Computed values

| compound | symmetry | case | functional | remark | result | experiment |
|---|---|---|---|---|---|---|
| geikielite (MgTiO3) | R-3 | at 2.5 GPa | PBEsol | - | unit-cell parameter a 5.031 Å; length of lattice vector c 13.77 Å; crystal density 3.968 g/cm3; nearest-neighbor distance averaged over all atoms 1.895 Å; min. Ti–1NN distance 1.861 Å; longest center-to-vertex distance in the Ti coordination polyhedron 2.086 Å | MgTiO3 (R-3) at ambient pressure: density 3.91 g/cm³ (single crystal, synthetic crystals, specific gravity); MgTiO3 (geikielite, R-3) at ambient pressure: a = 5.086 Å |
| In₄P₃Bi | I4̄2m | - | PBEsol | - | bulk modulus B 56 GPa | - |
| Si | - | - | PBE | - | volume 20.4 Å3/atom | volume 20.02 Å³/atom (diffraction) |
| B2 RuGa | - | on the lattice of RuAl | PET-OMAD-S (machine-learned potential) | - | bulk modulus B 221 GPa | - |
| zinc-blende SiGe | F4̄3m | -1.5% biaxial strain in the (001) plane | PBEsol | - | volume 20.8 Å3/atom | - |
| intermetallic AlCoCu₂ | P4mm | - | EAM (force field) | doubtful: it relaxed to a cell whose proportions differ from the given one's by over 8% | arithmetic mean of the Voigt and Reuss shear moduli 31.34 GPa; aggregate Young's modulus Y (VRH) 85.55 GPa; elastic constant C11 116.4 GPa; elastic constant C12 101.2 GPa; elastic constant C13 101.1 GPa; elastic constant C33 111.7 GPa | - |
| rutile RuO₂ | - | +2.25% uniaxial strain along [110], other dimensions held | r2SCAN | - | calculated band-gap energy 0.00 eV | unstrained RuO2 (rutile, P42/mnm): band gap 0 eV (metallic, no gap) |
| antifluorite Li₂O | - | at 4 GPa | PBEsol | - | lowest Γ-point phonon frequency excluding acoustic modes (imaginary reported as negative) 487.9 cm⁻¹; isotropic average of the lattice thermal conductivity tensor at 300 K 29.13 W m-1 K-1; lattice thermal conductivity (κxx + κyy + κzz)/3 at 300 K with one isotope per element 30.43 W m-1 K-1 | - |
| WGeSi | P4/nmm | - | r2SCAN | - | lowest Γ-point phonon frequency excluding acoustic modes (imaginary reported as negative) 127.1 cm⁻¹ | - |
| SiO2 | I41/amd | - | non-SCC DFTB (tight binding) | - | volume 8.2 Å3/atom | SiO2 (P3221): volume 12.58 Å³/atom (298 K, diffraction) |
| hcp Sr | P6₃/mmc | - | PBEsol | - | Debye temperature from elastic constants 136.3 K | Sr (Fm-3m): Debye temperature 148 K (calorimetric, low temperature) |
| HfZrN₂ (hafnium zirconium nitride) | P4/mmm | - | LDA | - | volume 11.3 Å3/atom | - |
| Ti₂CGe MAX phase | P6₃/mmc | +1.5% uniaxial strain along [0001] | PBEsol | - | strain energy Es 2.170 meV per atom; applied uniaxial stress (σ > 0 for tension) 3.692 GPa | - |
| rock-salt LaS | Fm-3m | - | LDA (VWN) | - | electronic density of states near the Fermi level (within about 0.2 eV) 0.558 states/eV per atom; average vF 7.078 10⁵ m/s | - |
| delafossite YCuO₂ | R3̄m | - | PBEsol | - | unit-cell parameter a 3.511 Å; length of lattice vector c 16.93 Å; crystal density 5.082 g/cm3; nearest-neighbor distance averaged over all atoms 1.922 Å; average nearest-neighbor distance around Y (CN = 6) 2.268 Å | a = 3.533, c = 17.136 Å (delafossite) |
| fluorite CaF₂ | - | at 8 GPa | PET-OMat-S (machine-learned potential) | - | isotropic average of the lattice thermal conductivity tensor at 300 K 15.23 W m-1 K-1; lattice thermal conductivity (κxx + κyy + κzz)/3 at 300 K with one isotope per element 15.36 W m-1 K-1 | CaF2 (fluorite, Fm-3m) at ambient pressure: thermal conductivity 9.71 W/(m K) |